DFT results

At the PBEsol level, Cr4ZnGa in P4/nmm (remark: not the ground state; doubtful) shows a volume per atom of 12 A^3/atom.
According to SevenNet-l3i5 (machine-learned potential), tetragonal Ag₅Au₂ in I4/mmm (+1% biaxial strain in the (100) plane) has a strain energy of 1.264 meV/atom and a mean biaxial stress (tension positive) of 1.137 GPa.
According to HSE06+D3(BJ), monoclinic C₁₈H₁₀Cl₂N₂O₄ in P2₁/c (at 3 GPa) has a calculated electronic band gap of 0.0 eV.
At the LDA level, tetragonal F₆MgV in I4/mmm shows a N(E) within ~0.4 eV of EF of 0.505 states/eV per atom, a spin polarization near the Fermi level of 99.26 % and a maximum local spin moment of 0.910 Bohr magnetons.
According to r2SCANh, NS2 in P42nm (at 2 GPa) has a calculated direct gap Eg,dir of 2.129 eV.
At the TM level, cubic Co₂IrNb in Fm3̄m (on the lattice of NbCo2Al) shows a N(E) within ~0.2 eV of EF of 1.565 states/eV per atom, an avg. Fermi velocity vF of 2.428 10⁵ m/s, a spin polarization near the Fermi level of -29.19 % and a maximum local spin moment of 1.490 Bohr magnetons.
According to MACE-MPA-0 (machine-learned potential), monoclinic Au₇Cr₃ in C2/m (remark: not the ground state; without LO-TO splitting) has a highest-frequency Γ mode without LO–TO splitting of 185 cm^-1.
At the LDA level, rhombohedral Te₂V in R3m (at 0.5 GPa) shows an avg. Fermi velocity vF of 2.128 10⁵ m/s.
At the r2SCAN level, orthorhombic Al₂As₆Ga₅InP₂ in Fmm2 shows a calculated direct gap Eg,dir of 1.238 eV.
According to HISS, orthorhombic BeCu₂S₄Si in Aem2 has a calculated electronic band gap of 3.1 eV.
According to HSE06, hexagonal C₂Hf₄PbSe in P6̄m2 has an enthalpy of formation of -1.0 eV per atom.
According to AM05, orthorhombic CaLa₃Te₄ in Cmmm has a N(E) within ~0.2 eV of EF of 0.577 states/eV per atom.
According to HSEsol, tetragonal Pb₂SSe in P4̄m2 (remark: doubtful) has a harmonic average of the effective mass of holes over crystal directions of 0.535 m0.
According to PBEsol, rhombohedral MgPb₄S₅ in R3̄m (-1.5% uniaxial strain along [11-20], other dimensions held) (remark: doubtful: the gap is so narrow that the bands may be crossed or inverted) has a calculated direct gap Eg,dir of 0.387 eV.
According to SCAN+rVV10, trigonal F₆LiPtRb in P3̄1c (remark: doubtful: it includes the strain energy of another functional's geometry) has an energy relative to the P312 ordering of 0.051 meV/atom.
According to PBEsol+SOC, hexagonal EuGaNi₂ in P6₃/mmc has a net magnetic moment μ of 1.7 μB per atom.
At the HSE06 level, monoclinic AuCuIr₄Zn₆ in P2/m shows a N(E) within ~0.4 eV of EF of 0.182 states/eV per atom.
According to r2SCAN, monoclinic AlLu₂O₆Sc in C2/m (+3% uniaxial strain along [010], other dimensions held) has a lowest q = 0 optical phonon frequency ν_opt (minus sign if imaginary) of -47.12 cm^-1, an average ε∞ of 4.142 and a zero-frequency electronic refractive index (directional average) of 2.035.
According to PET-OMat-S (machine-learned potential), tetragonal Co₉CuFe₂ in P4/mmm has a modulus of rigidity (Hill average) of 75.21 GPa, a modulus of elasticity (Hill average) of 198.6 GPa, an elastic tensor component C11 of 237.2 GPa, an elastic tensor component C12 of 162.0 GPa, an elastic tensor component C13 of 155.6 GPa and an elastic tensor component C33 of 237.0 GPa.
According to PBEsol+SOC, MnCo2Sn in Fm-3m has a net magnetic moment μ of 1.3 μB per atom. Experiment gives it a saturation moment per atom of 1.27 μB (saturation magnetisation).
At the HSE06 level, orthorhombic B₄GaHf in Immm shows a calculated electronic band gap of 0.0 eV.
According to PBEsol, tetragonal CoNi₂PtRu₂ in P4mm has a volume per atom of 12 A^3/atom.
At the GW (G0W0 from r2SCAN) level, hexagonal MgSe₂Zr in P6₃/mmc shows a calculated electronic band gap of 0.7 eV.
According to HSE06, La2FeIr4Si3 in P-4m2 (remark: not the ground state) has a calculated electronic band gap of 0.0 eV.